Computed values

When TiVMoCo (P4mm) is calculated with LDA, the density of states within about 0.2 eV of the Fermi level is 0.955 states/eV per atom and the mean Fermi velocity is 2.237 10⁵ m/s.

We ran LDA on Sr2RuH6 (110) (#225) (10.6 Å thick film) and found that its calculated smallest direct gap is 1.855 eV.

We ran vdW-DF2 on Ba2Na2SeSF2 (#74) (remark: doubtful: it includes the strain energy of another functional's geometry) and found that its energy of mixing from BaNaSeF and BaNaSF in the P4/nmm structure is 3.332 meV/atom.

We ran HSE on KHBr2 (P63/mmc) and found that its volume is 37.4 Å³ per atom.

We ran r²SCAN on scandium substituting for zirconium (site 3 of 3) in HfZr5In6 (#71) (1 out of 15) and found that its density of states within about 0.4 eV of the Fermi level is 0.620 states/eV per atom.

When In2AlPAs2 (Pm) is calculated with BEEF-vdW (remark: doubtful: it includes the strain energy of another functional's geometry), the formation energy is -0.28 eV per atom.

When neutral antisite silver on the palladium sublattice (6-fold site) in AgPd2AuO4 (#10) (24-atom host supercell, chemical potentials taken from the elemental phases) is calculated with MACE-MPA-0 (machine-learned potential), the formation energy is 1.24 eV.

When germanium substituting for lithium in lithium niobite (LiNbO2) (1 out of 8) is calculated with r²SCAN, the substitution energy is 7.31 eV.

We ran LDA (VWN) on MnSi2 (manganese disilicide) (#139) and found that its density of states within about 0.2 eV of the Fermi level is 0.355 states/eV per atom, its mean Fermi velocity is 3.766 10⁵ m/s, its spin polarisation near the Fermi level is 53.81 % and its largest spin moment on one atom is 0.940 μB.

We ran GGA-PBEsol on CsGaBiH (#156) and found that its shear modulus (Hill average) is 12.94 GPa, its Young's modulus (Hill average) is 32.72 GPa, its elastic constant C11 is 54.91 GPa, its elastic constant C12 is 19.03 GPa, its elastic constant C13 is 11.83 GPa and its elastic constant C33 is 27.67 GPa.

When TiNb5Ta2C6 (#38) is calculated with PET-OMAD-S (machine-learned potential), the transverse speed of sound in a polycrystal is 3.675 km/s and the elastic Debye temperature is 530.5 K.

When YAgS2 (11-20) (#156) (8.0 Å thick film) is calculated with HSE, the calculated smallest direct gap is 3.398 eV.

When GaAlS3 (#161) is calculated with GGA-PBEsol, the elastic constant C33 is 171.9 GPa, the elastic constant C44 is 38.96 GPa, the highest zone-centre vibration of the computed cell is 394.4 cm⁻¹, the Poisson's ratio (Hill average) is 0.303, the longitudinal speed of sound in a polycrystal is 6.689 km/s and the transverse speed of sound in a polycrystal is 3.556 km/s.

When TaNb2Ru5 (100) (#55) (8.1 Å thick film) is calculated with LDA, the density of states within about 0.2 eV of the Fermi level is 0.880 states/eV per atom.

When a neutral nitrogen monovacancy (site 2 of 8) in HfTa2Nb5N8 (#1) (32-atom supercell) is calculated with GGA-PBEsol (remark: doubtful: it relaxed to a cell whose proportions differ from the given one's by over 8%), the density of states within about 0.4 eV of the Fermi level is 0.289 states/eV per atom.

We ran AM05 on C11b Ti2Pd (101) (8.8 Å thick film) (remark: doubtful: it includes the strain energy of another functional's geometry) and found that its surface energy is 2.39 J/m².

We ran r2SCAN+rVV10 on Ti2In5 (100) (#127) (5.0 Å thick film) and found that its work function is 3.98 eV.

We ran B3LYP on germanium substituting for sulfur in orthorhombic AgCNS (1 out of 8) (remark: doubtful) and found that its calculated gap between filled and empty levels is 1.215 eV.

We ran HISS on Co2PdNi (P-6m2) and found that its magnetic moment is 1.27 μB per atom.

We ran HSE on rhenium substituting for germanium in wurtz-stannite Ag2CdGeS4 (1 out of 4) and found that its calculated gap between filled and empty levels is 0.870 eV, its net spin moment of the cell is 1 μB and its largest spin moment on one atom is 0.548 μB.

When Pd substituting for S in GaS (R-3m) (1 in 14) is calculated with rVV10, the calculated widest gap near the Fermi level is 1.026 eV and the calculated gap between filled and empty levels is 1.026 eV. When GaS (3-layer polytype, R-3m) is measured, the band gap is 2.55 eV (film, room-temperature photoluminescence).

We ran HISS+SOC on SnGeTe2 (#43) and found that its calculated smallest direct gap is 0.688 eV.

When CrCo2GaC (#123) is calculated with HSE, the density of states within about 0.4 eV of the Fermi level is 0.359 states/eV per atom, the spin polarisation near the Fermi level is -27.42 % and the largest spin moment on one atom is 2.137 μB.

We ran mBEEF on sulfur substituting for selenium (site 1 of 3) in a sheet of W2Se3Te (dopant: S, 5.56%) (remark: doubtful) and found that its electron affinity is 5.30 eV.